RbLa₂TlSe₄ (space group #187); PET-MAD-S 1.6 (machine-learned potential) (remark: without LO-TO splitting); top zone-centre optical mode 180 1/cm
HfCuNiAl (space group #216); DFT-PBEsol (remark: without LO-TO splitting); top zone-centre optical mode 274 1/cm
BaMgO2 (space group P4/nmm); DFT (r2SCAN) (remark: without LO-TO splitting); top zone-centre optical mode 550 1/cm
Rh₃PdGa₂ (space group #10); DFT (r2SCAN) (remark: without LO-TO splitting); top zone-centre optical mode 261 1/cm
NO₂ (space group #204), under 1 GPa pressure; rVV10 (remark: without LO-TO splitting); top zone-centre optical mode 1690 1/cm; vs lab value: NO2 (Im-3) at ambient pressure: highest zone-centre phonon = 1724 cm⁻¹ (Raman)
B₂Al₄N₅P (space group #156); DFT (r2SCAN) (remark: without LO-TO splitting); top zone-centre optical mode 1125 1/cm
Pt₂CuAl (space group #139); PET-OMat-S (machine-learned potential) (remark: without LO-TO splitting); top zone-centre optical mode 270 1/cm
Sc3Ag2Zn (space group P4/mmm); DFT-PBEsol (remark: without LO-TO splitting); top zone-centre optical mode 209 1/cm